Crystal & Space group & System & Functional & Remark & Result & observed \\
\hline
Ba4AsSe2F & P2/m & - & r2SCAN & without LO-TO splitting & highest Γ-point phonon frequency 158 cm^-1 & - \\
ZrFe$_4$Au & No. 216 & ε$_{biax}$ = -1% in the (001) plane & EAM (force field) & without LO-TO splitting & highest Γ-point phonon frequency 424 cm^-1 & - \\
wurtzite boron monophosphide & No. 186 & - & HSE06 & - & calculated band-gap energy 1.83 eV & BP (F-43m): band gap = 2.0 eV (300 K) \\
SrOs$_2$O$_6$ & No. 162 & - & AM05 & - & volume 13.9 Å³/atom & - \\
Cr$_2$Ta$_2$C$_3$ & No. 12 & +3% biaxial strain parallel to (010), zero out-of-plane strain & HSE06 & - & calculated band-gap energy 0.00 eV & - \\
ordered Mg$_{0.5}$Zn$_{0.5}$S & No. 122 & +1% uniaxial deformation along [110] & HISS & - & calculated band-gap energy 4.47 eV & - \\
Li$_2$RbSb$_2$Sc & P-3m1, #164 & - & SG4 & doubtful & effective mass of electrons 0.68 m₀ & - \\
Nb$_3$C$_2$P & No. 194 & - & PET-MAD-S 1.6 (machine-learned potential) & - & minimum optical phonon frequency ω$_{min}$ at the Γ point (imaginary modes negative) 83.08 cm^-1 & - \\
tetragonal zirconium oxide & - & +2% uniaxial deformation along [100] & rigid-ion Morse (force field) & - & volume 11.1 Å³/atom & unstrained ZrO2 (P42/nmc): volume = 11.16 Å³/atom (diffraction) \\
In3AlSe6 & R3 & +1.5% biaxial strain in the (0001) plane, other dimensions held & rev-vdW-DF2 & - & DOS within ~0.2 eV of E$_F$ 0.144 states/eV per atom & - \\
Ba$_2$RuTaO$_6$ & No. 225 & - & rev-vdW-DF2 & doubtful: it includes the strain energy of another functional's geometry & enthalpy of formation -2.73 eV atom⁻¹ & - \\
Ti$_3$AlCN MAX phase & No. 164 & - & PBEsol & - & enthalpy of formation -1.17 eV atom⁻¹ & - \\